Computed values

We ran PBEsol on wolframite InTaO4 (space group P2/c) and found that its volume per atom is 12.1 Å³ per atom. In the lab, it shows a volume of 11.98 Å³/atom (diffraction).
We ran PBE on Tl2TeI6 (space group No. 14) and found that its volume per atom is 44.5 Å³ per atom. In experiments on it, the volume is 40.12 Å³/atom (diffraction).
We ran PBEsol on cadmium telluromolybdate (space group No. 113) and found that its volume per atom is 13.9 Å³ per atom. When it is measured, the volume is 14.05 Å³/atom (diffraction).
We ran B3LYP on 1T-platinum disulphide (remark: it relaxed far from the starting structure) and found that its volume per atom is 34.8 Å³ per atom. When it is measured, the volume is 18.26 Å³/atom (diffraction).
We ran PBEsol on LaPt (space group No. 63) and found that its volume per atom is 24.3 Å³ per atom.
When Pb4FeSb6S14 (space group No. 14) is calculated with optB86b-vdW, the volume per atom is 23.3 Å³ per atom. When it is measured, the volume is 24.14 Å³/atom (diffraction).
We ran MACE-MPA-0 (a learned potential that was trained on PBE), at its own relaxed structure and not DFT's on hexagonal lanthanum tribromide and found that its volume per atom is 32.4 Å³ per atom. Experimentally, it has a volume of 30.98 Å³/atom (diffraction).
When orthorhombic dicobalt silicide is calculated with PET-OMATPES (a learned potential that was trained on r2SCAN), at its own relaxed structure and not DFT's, the volume per atom is 10.4 Å³ per atom. Measurements on it find a volume of 10.89 Å³/atom (diffraction).
When orthorhombic PdS2 (space group Pbca) is calculated with optB88-vdW, the volume per atom is 19.7 Å³ per atom. Experimentally, it has a volume of 18.99 Å³/atom (diffraction).
When aluminium oxide hydroxide (space group No. 31) is calculated with rVV10, the volume per atom is 7.4 Å³ per atom. As measured, it has a volume of 7.05 Å³/atom (diffraction).
We ran r2SCAN+rVV10 on CsErZnSe3 (space group No. 63) and found that its volume per atom is 29.1 Å³ per atom. As measured, it has a volume of 29.45 Å³/atom (153 K, diffraction).
We ran r2SCAN0 on Zr2Co (space group No. 140) and found that its volume per atom is 19.9 Å³ per atom. In experiments on it, the volume is 18.62 Å³/atom (diffraction).
When spinel trisilicon tetranitride is calculated with vdW-DF-cx, the volume per atom is 8.4 Å³ per atom. In the lab, Si3N4 (P63/m) shows a volume of 10.40 Å³/atom (295 K, diffraction).
When cubic spinel cadmium indium oxide is calculated with PBE, the volume per atom is 14.4 Å³ per atom. In the lab, it shows a volume of 13.75 Å³/atom (diffraction).
When BaYb2CuO5 (space group No. 62) is calculated with r2SCAN, the volume per atom is 13.2 Å³ per atom. In experiments on it, the volume is 13.28 Å³/atom (diffraction).
We ran PBEsol, at 300 K with vibrations, on the crystal relaxed again in that on C15 CaAl2 (space group Fd-3m) and found that its volume per atom is 21.2 Å³ per atom. Experiment gives it a volume of 21.49 Å³/atom (diffraction).
We ran r2SCAN on europium hexaboride (space group No. 221) and found that its volume per atom is 10.2 Å³ per atom. When it is measured, the volume is 10.51 Å³/atom (diffraction).
We ran LAK on niobium(V) fluoride (space group No. 12) and found that its volume per atom is 13.3 Å³ per atom. In experiments on NbF5 (C2/m), the volume is 14.72 Å³/atom (diffraction).
We ran LDA on filled skutterudite PrRu4P12 and found that its volume per atom is 15.0 Å³ per atom.
When NaAlGe (space group No. 129) is calculated with r2SCAN0, the volume per atom is 20.9 Å³ per atom. Experiment gives it a volume of 21.46 Å³/atom (diffraction).
We ran BEEF-vdW on CaTa4O11 (space group No. 182) and found that its volume per atom is 13.2 Å³ per atom. In the lab, CaTa4O11 (P6322) shows a volume of 12.84 Å³/atom (diffraction).
When Y-124 (space group No. 65) is calculated with PBE+D3, the volume per atom is 13.4 Å³ per atom. In the lab, it shows a volume of 13.47 Å³/atom (diffraction).
When δ-dinickel silicide is calculated with OFR2, the volume per atom is 10.6 Å³ per atom. When it is measured, the volume is 10.92 Å³/atom (diffraction).
We ran AM05 on ω-tungsten diboride and found that its volume per atom is 9.0 Å³ per atom. Experimentally, WB2 (P63/mmc) has a volume of 8.91 Å³/atom (diffraction).